ordered Sn<sub>0.5</sub>Si<sub>0.5</sub>O<sub>2</sub>(1 1 0) (#141), t<sub>film</sub> = 4.6 Å | PBE | average nearest-neighbour interatomic distance 1.755 Å | slab thickness between the outermost nuclei 4.342 Å | shortest interatomic contact 1.694 Å
fcc Pd | PBEsol | lattice parameter a 3.878 Å; vs lab value: a = 3.89 Å (fcc)
wurtzite BeSe (P63mc), (11-20) surface, 7.3 Å film | HSE03 | E<sub>vac</sub> − E<sub>VBM</sub> 6.70 eV
SnCuO<sub>2</sub> (#99), 2D slab, 3L | PBE+D3(BJ) | average nearest-neighbour interatomic distance 2.025 Å | vertical height h between the lowest and highest atoms 10.21 Å | mean interlayer spacing ⟨d⟩ 4.328 Å
ordered Sn<sub>0.25</sub>Si<sub>0.5</sub>Ge<sub>0.25</sub> (#156) | PW91 (remark: doubtful: it includes the strain energy of another functional's geometry) | heat of formation 0.14 eV atom⁻¹
BiSbS<sub>3</sub> (#11), 2D slab, 3L | LDA | CBM depth below vacuum 5.51 eV
Sn(1 1 1) (#225), t<sub>film</sub> = 8.4 Å | WC (remark: doubtful: it includes the strain energy of another functional's geometry) | specific surface energy 0.37 J m-2; vs lab value: Sn (I41/amd): mean surface energy = 0.685 J/m² (in Sn vapour, wire stretching)
NiAgAl2 (C2/m) | PBE | heat of formation -0.20 eV atom⁻¹
ordered Ta<sub>0.75</sub>Nb<sub>0.25</sub>C (#123) | PBE | electronic density of states near the Fermi level (within about 0.2 eV) 0.336 states/eV per atom | shear modulus (VRH average) 231.2 GPa | aggregate Young's modulus Y (VRH) 559.2 GPa | C<sub>11</sub> 615.0 GPa | C<sub>12</sub> 243.4 GPa | C<sub>13</sub> 109.5 GPa
MgZnSnO<sub>4</sub> (#74) | PW91 | atomic volume 11.8 Å³ per atom
CdO (Fm-3m), (001) surface, 18.8 Å film | r²SCAN | CBM depth below vacuum 4.78 eV
ordered In<sub>0.25</sub>Ga<sub>0.75</sub>Se (#156), substitutional Pb impurity at the Ga site (site 3 of 3), 1 out of 12 | PBE+D3 (remark: doubtful: the moment doesn't fit the electron count, so bands are partly filled on this k-mesh) | calculated gap between the highest occupied and lowest unoccupied levels 0.000 eV
AgAl (P-6m2), (11-20) surface, 7.4 Å film | PBE | specific surface energy 0.80 J m-2
WMo<sub>2</sub>CrN<sub>4</sub> (#156) | PBE (remark: doubtful) | electronic density of states near the Fermi level (within about 0.4 eV) 0.547 states/eV per atom
A-type Lu2O3 (P-3m1), (0001) surface, 17.2 Å film | PBEsol | average nearest-neighbour interatomic distance 2.219 Å | slab thickness between the outermost nuclei 15.61 Å | shortest interatomic contact 2.144 Å
simple cubic Ge(1 1 1) (#221), t<sub>film</sub> = 9.2 Å | r²SCAN | specific surface energy 0.90 J m-2; vs lab value: Ge (Fd-3m): surface energy = 1.06 J/m² ((111) face, specific surface energy of cleavage plane, near liquid nitrogen temperature)
TiNbO<sub>4</sub>(1 0 0) (#119), t<sub>film</sub> = 5.9 Å | PBEsol | specific surface energy 0.80 J m-2
monoclinic InSe (#12), 2D slab, number of layers: 1 | PET-MAD-S 1.6+D3(BJ) (machine-learned potential) | cleavage energy 0.40 J m-2
CdBr<sub>2</sub>, 2D slab | PBEsol | CBM depth below vacuum 3.95 eV
Zr<sub>2</sub>SnPtS<sub>8</sub> (#12) | r2SCAN+D3(BJ) | direction-averaged hole mass m<sub>h</sub> (harmonic mean) 0.720 m_0 | ΔE<sub>mix</sub> vs. P2/m ZrPtS<sub>4</sub> and P2/m ZrSnS<sub>4</sub> 2.829 meV atom⁻¹
Na<sub>3</sub>LiH<sub>8</sub>N<sub>4</sub> (#5) | PBEsol | atomic volume 10.6 Å³ per atom
CaMgC<sub>4</sub>(0 1 0) (#8), t<sub>film</sub> = 5.5 Å | HSE06@PBE | calculated direct band gap 3.678 eV
WCoAl(0001) (#151), t<sub>film</sub> = 8.5 Å | r²SCAN | electronic density of states near the Fermi level (within about 0.2 eV) 0.612 states/eV per atom
BaCoF<sub>4</sub> (#36) | PBE | lattice parameter a 4.208 Å | b lattice parameter 14.82 Å | c-axis length 5.978 Å; vs lab value: a = 4.217, b = 14.657, c = 5.866 Å (296 K, diffraction, on the paper's own axes)